First-principles data

When KMo₃S₃ (P6₃/m) is calculated with CHGNet 0.3.0 (machine-learned potential), the V/N is 22 Å^3/atom.
We ran DFT (PBE) on B₂CaO₆Pt (R3̄) (+1.5% (101̄0) biaxial strain) and found that its V/N is 11 Å^3/atom.
We ran SevenNet-0 (machine-learned potential) on AgNaS (Pnma) and found that its V/N is 24 Å^3/atom.
In the lab, unstrained O5PTa (P21/c) shows a volume of 14.08 Å³/atom (diffraction). When O₅PTa (C2/c) (-2.4% (100) biaxial strain) is calculated with DFT (PBEsol), the V/N is 12 Å^3/atom.
When magnesium silicon arsenide (MgSiAs₂) (Pna2₁) is calculated with DFT (PBE), the V/N is 24 Å^3/atom.
When indium gallium zinc oxide (InGaZnO₄) (R3m) (ε_[0001] = -1.5%, uniaxial) is calculated with DFT (PBEsol), the V/N is 12 Å^3/atom.
In experiments on GaMo3 (Pm-3n), the volume is 15.06 Å³/atom (30 K, diffraction). When A15 GaMo₃ is calculated with DFT (PBE), the V/N is 15 Å^3/atom.
We ran r2SCAN meta-GGA on AlHfN₃Zr (P3m1) and found that its V/N is 11 Å^3/atom.
We ran DFT (PBE) on CoCuTi₂ (P4/mmm) and found that its V/N is 14 Å^3/atom.
When CoMnNaO₄ (Pmmn) is calculated with PBE+U, the V/N is 12 Å^3/atom.
We ran PBE+U on Cr3Co3O8 (R-3m) and found that its V/N is 11 Å^3/atom.
We ran PBE+U on Cr₂O₅Se (C2/m) and found that its V/N is 15 Å^3/atom.